{"compound": "Y2Au2Ga", "space_group": "Cmmm", "method": "DFT (LDA)", "remark": "without LO-TO splitting", "highest-frequency Γ mode without LO–TO splitting [cm^-1]": 203}
{"compound": "Sr4GeS5", "space_group": "I4, tetragonal", "system": "at p = 2 GPa", "method": "hybrid DFT (HSE06)", "remark": "without LO-TO splitting", "highest-frequency Γ mode without LO–TO splitting [cm^-1]": 273}
{"compound": "InGaSe2Te", "space_group": "Cm", "system": "-2.25% biaxial strain in the (001) plane, other dimensions held", "method": "r²SCAN+D3(BJ)", "remark": "without LO-TO splitting", "highest-frequency Γ mode without LO–TO splitting [cm^-1]": 306}
{"compound": "KBiO2", "space_group": "C2/c, monoclinic", "system": "+3% equibiaxial strain in (010)", "method": "DFT-PBEsol", "remark": "without LO-TO splitting", "highest-frequency Γ mode without LO–TO splitting [cm^-1]": 506}
{"compound": "tin dioxide", "space_group": "Pnma, orthorhombic", "system": "cell parameters taken from PbO2", "method": "DFT (r2SCAN)", "remark": "without LO-TO splitting", "highest-frequency Γ mode without LO–TO splitting [cm^-1]": 606, "lab value": "unstrained SnO2 (rutile, P42/mnm): highest zone-centre phonon 777 cm⁻¹ (single crystal, B2g mode)"}
{"compound": "MgLa2HfO6", "space_group": "R-3, rhombohedral", "method": "SevenNet-l3i5 (machine-learned potential)", "remark": "without LO-TO splitting", "highest-frequency Γ mode without LO–TO splitting [cm^-1]": 684}
{"compound": "Sc2HfMn", "space_group": "P4/mmm", "method": "DFT (r2SCAN)", "remark": "doubtful: it relaxed to a cell whose proportions differ from the given one's by over 8%; without LO-TO splitting", "highest-frequency Γ mode without LO–TO splitting [cm^-1]": 199}
{"compound": "Sb2Te2Se", "space_group": "P21/m, monoclinic", "method": "DFT-PBEsol", "remark": "without LO-TO splitting", "highest-frequency Γ mode without LO–TO splitting [cm^-1]": 173, "lab value": "Sb2Te2Se (rhombohedral tetradymite-type, R-3m): highest zone-centre phonon 168 cm⁻¹ (300 K, polarised micro-Raman)"}
{"compound": "beta-molybdenum digermanide", "space_group": "I4/mmm, tetragonal", "method": "DFT-PBEsol", "remark": "without LO-TO splitting", "highest-frequency Γ mode without LO–TO splitting [cm^-1]": 264}
{"compound": "ZrRhPdAu", "space_group": "Pmmm", "method": "BEEF-vdW", "remark": "without LO-TO splitting", "highest-frequency Γ mode without LO–TO splitting [cm^-1]": 184}
{"compound": "vacancy-ordered double perovskite rubidium hexachlorostannate", "system": "-2% uniaxial deformation along [001]", "method": "DFT (r2SCAN)", "remark": "without LO-TO splitting", "highest-frequency Γ mode without LO–TO splitting [cm^-1]": 311, "lab value": "unstrained Rb2SnCl6 (Fm-3m): highest zone-centre phonon 318.2 cm⁻¹ (single crystal, 295 K, Raman)"}
{"compound": "NaLiHfF6", "space_group": "P312, trigonal", "method": "DFT-PBEsol", "remark": "without LO-TO splitting", "highest-frequency Γ mode without LO–TO splitting [cm^-1]": 578}
{"compound": "ordered Mg0.5Cd0.25Zn0.25Te", "space_group": "P-42m, tetragonal", "method": "DFT (r2SCAN)", "remark": "without LO-TO splitting", "highest-frequency Γ mode without LO–TO splitting [cm^-1]": 263}
{"compound": "TiRh5", "space_group": "Cmmm, orthorhombic", "method": "HISS", "remark": "without LO-TO splitting", "highest-frequency Γ mode without LO–TO splitting [cm^-1]": 277}
{"compound": "SrCaAuP", "space_group": "F-43m, cubic", "method": "hybrid DFT (HSE06)", "remark": "without LO-TO splitting", "highest-frequency Γ mode without LO–TO splitting [cm^-1]": 163}
{"compound": "Ag2GaScS4", "space_group": "I-4, tetragonal", "method": "DFT (LDA)", "remark": "without LO-TO splitting", "highest-frequency Γ mode without LO–TO splitting [cm^-1]": 375}